First-principles data

1. U2RuN2 (I4/mmm): r2SCAN enthalpy of formation -1.22 eV atom⁻¹
2. hexagonal WO3 (P6/mmm): r2SCAN enthalpy of formation -2.27 eV atom⁻¹ [experimental value: WO3 (P21/c): formation enthalpy = -842.9 kJ/mol]
3. Ba2ErInSe3S2 (Cmc2_1): PBE enthalpy of formation -1.69 eV atom⁻¹
4. RbCuF4 (P4/nmm): r2SCAN enthalpy of formation -2.20 eV atom⁻¹
5. NbNi4Ga3 (P4/mmm): PBE enthalpy of formation -0.33 eV atom⁻¹
6. Ba2PH (R-3m): r2SCAN+rVV10 enthalpy of formation -0.99 eV atom⁻¹
7. CsNaO (P4/nmm): HSE06 enthalpy of formation -1.02 eV atom⁻¹
8. Cs4SrSn3Se9 (R3): r2SCAN+rVV10 enthalpy of formation -1.16 eV atom⁻¹
9. Co3(BO3)2 (R3c): r2SCAN+U enthalpy of formation -1.89 eV atom⁻¹
10. LaPdSi3 (I4mm): PBE enthalpy of formation -0.72 eV atom⁻¹
11. Na2AgSb (Cmcm): r2SCAN enthalpy of formation -0.45 eV atom⁻¹
12. Cu2Cd3Se4 (P-4m2): r2SCAN+rVV10 enthalpy of formation -0.45 eV atom⁻¹